Q: What does MACE-MPA-0 (machine-learned potential) give for InNbO₄ (P4̄m2)?
A: The atomic volume is 12 Å^3/atom.
Experimentally, InNbO4 (P2/c) has a volume of 11.96 Å³/atom (diffraction).

Task: estimate the PET-OMat-S (machine-learned potential) result for Fe2PdNiB2 (Cm) (+4.5% shear strain between [100] and [010]).
Answer: E(ε) − E(0) 4.133 meV atom⁻¹ and τ 3.034 GPa